With vdW-DF-cx, we obtain for the hafnium titanium silicide Hf2TiSi3 [No. 164] (remark: doubtful) a density of states within about 0.2 eV of the Fermi energy of 0.183 states/eV per atom.

Measurements on ZnTe (F-43m) at ambient pressure find a shear modulus of 23.4 GPa and a Poisson's ratio of 0.3. Measurements on ZnTe (cubic, F-43m) at ambient pressure find a C11 of 72.2 GPa and a C44 of 31.15 GPa (single crystal, 298 K, constant E). Measurements on ZnTe (zincblende, F-43m) at ambient pressure find a Young's modulus of 64 GPa (isotropic polycrystal average) and a C12 of 40.8 GPa (298 K). With PET-OMAD-S (machine-learned potential), we obtain for sphalerite ZnTe (at 3 GPa) an isotropic shear modulus μ (Hill approximation) of 23.24 GPa, an E_Hill of 62.14 GPa, an elastic stiffness coefficient c11 of 82.22 GPa, an elastic stiffness coefficient c12 of 54.10 GPa, an elastic stiffness coefficient c44 of 32.55 GPa and a Poisson's ratio (Voigt–Reuss–Hill average) of 0.337.

With GGA-PBEsol, we obtain for NbSiAs [No. 129] (+1% biaxial strain in the (001) plane) an E(ε) − E(0) of 3.589 meV/atom and an average in-plane stress (tensile positive) of 3.408 GPa.

As measured, CdTe (F-43m) has a band gap of 1.44 eV (β, 300 K). Calculations on zinc-blende CdTe [F-43m] with GGA-PBEsol yield a calculated smallest direct gap of 0.643 eV.

With GGA-PBEsol, we obtain for intermetallic ScCu [No. 221] (on the lattice of YCu) a density of states within about 0.2 eV of the Fermi energy of 0.814 states/eV per atom, a ⟨vF⟩ of 4.294 10⁵ m/s, a ħω_p (directional average) of 4.658 eV and a (ρλ)_avg over directions of 10.94 10⁻¹⁶ Ω m².

Experiment gives unstrained CdF2 (Fm-3m) a volume of 13.03 Å³/atom (diffraction). Calculations on cubic CdF2 (+0.8% biaxial strain in the (001) plane) with GGA-PBEsol yield an average volume per atom of 13 Å3/atom.

Measurements on CdS (F-43m) find a volume of 24.81 Å³/atom (diffraction). With LDA, we obtain for rock salt CdS an average volume per atom of 19 Å3/atom.

With GGA-PBEsol, we obtain for ordered Ba0.5Ca0.5S [No. 123] an average volume per atom of 28 Å3/atom.